DFT results

| Formula | Space group | Case | Theory | Remark | Electron band mass [mₑ] | lab value |
|---|---|---|---|---|---|---|
| monoclinic GeSi2N4 | Pm, No. 6 | +3% biaxial strain parallel to (001) | GFN1-xTB (tight binding) | - | 0.79 | - |
| MgTiO3 | R3m | - | DFT-r2SCAN | - | 0.47 | - |
| trigonal InGa2P3 | P3m1, No. 156 | - | GLLB-SC | - | 0.12 | - |
| tetragonal Ba3ZrTi2O9 | P4mm, No. 99 | - | DFT-PBEsol | - | 0.64 | - |
| La2ScYO6 | P21/c | - | DFT-PBEsol | - | 1.52 | - |
| tetragonal CsKHCl | P4mm, No. 99 | uniaxial strain ε = +2.4% along [001] | optB88-vdW | - | 0.87 | - |
| orthorhombic MnAl2Te4 | Fmm2, No. 42 | - | DFT-PBE | - | 0.62 | - |
| GaLuO3 | Imm2 | - | DFT-r2SCAN | - | 0.34 | - |
| rhombohedral PbCaZr2O6 | R3m, No. 160 | - | DFT-PBE | doubtful | 0.50 | - |
| monoclinic CdMnTe2 | Cm, No. 8 | [100], [010] shear strain component = +1.5% | vdW-DF2 | - | 0.13 | - |
| zincblende GaSb | - | 3 GPa | DFT (LDA) | doubtful | 0.02 | GaSb (F-43m) at ambient pressure: electron mass 0.042 m_e |
| orthorhombic GeSi5 | Pmma, No. 51 | -2.4% strain along the [010] axis, no transverse cell relaxation | DFT-PBE | doubtful | 0.29 | - |
| SiC | P-6m2 | -2% uniaxial strain along [1-100] | rev-vdW-DF2 | - | 0.38 | unstrained SiC (phase not stated): electron mass 0.6 m_e (mean value) |
| scheelite-type NaO4I | I41/a | +1.5% biaxial strain in the (001) plane | GLLB-SC | - | 0.80 | - |
| monoclinic In5Ga3Te3Se5 | Cm, No. 8 | -3% strain along the [010] axis, no transverse cell relaxation | DFT (LDA) | - | 0.06 | - |
| tetragonal Na2CdSnTe4 | I-42m, No. 121 | - | vdW-DF-cx | doubtful: the gap is so narrow that the bands may be inverted | 0.21 | - |
| orthorhombic LiBiZr2Se6 | Pmm2, No. 25 | 1.5 GPa | DFT (LDA) | doubtful: the gap is so narrow that the bands may be inverted | 0.57 | - |
| WSeTe | - | nanosheet | r2SCAN+D3(BJ) | - | 0.36 | - |
| spinel CdIn2O4 | Fd-3m, No. 227 | (001) in-plane biaxial strain of +2.4%, no out-of-plane cell relaxation | AM05 | - | 0.12 | - |
| tetragonal SrPbHf2O6 | P4/mmm, No. 123 | - | DFT-PBEsol | doubtful | 0.46 | - |
| trigonal ordered Sn0.5Ge0.5S2 | P-3m1, No. 164 | [11-20], [0001] shear strain component = +1.12% | vdW-DF-cx | doubtful | 0.38 | - |
| hexagonal Zr3Si3N8 | P-6, No. 174 | - | DFT-PBE | - | 0.47 | - |
| CdF2 | - | sheet, +3% biaxial strain in its plane | WC | - | 0.55 | - |
| In5PAs4 | R3m | - | DFT-r2SCAN | doubtful: the gap is so narrow that the bands may be inverted | 0.02 | - |
| trigonal ordered MgS0.5Te0.5 | P3m1, No. 156 | - | DFT-PBEsol | - | 0.23 | - |
| rhombohedral AgLiNb2O6 | R3, No. 146 | keeping the NaLiNb2O6 lattice | mBJ | doubtful | 1.86 | - |
| WMoS2Se2 | P-6m2 | - | DFT (LDA) | - | 0.63 | - |
| trigonal ZrSiC2 | P3m1, No. 156 | - | DFT-PBE | doubtful | 0.50 | - |
| trigonal Cd3Zn3SSe5 | P3m1, No. 156 | - | DFT-PBE | - | 0.09 | - |
| Mg4SeTe3 | P-4m2 | - | MS2 | - | 0.25 | - |
| Cd2MgZnS4 | P2221 | - | DFT-PBEsol | - | 0.17 | - |
| AlScInN3 | C2/c | C2 order with 71% unlike pairs | DFT-PBEsol | - | 0.62 | - |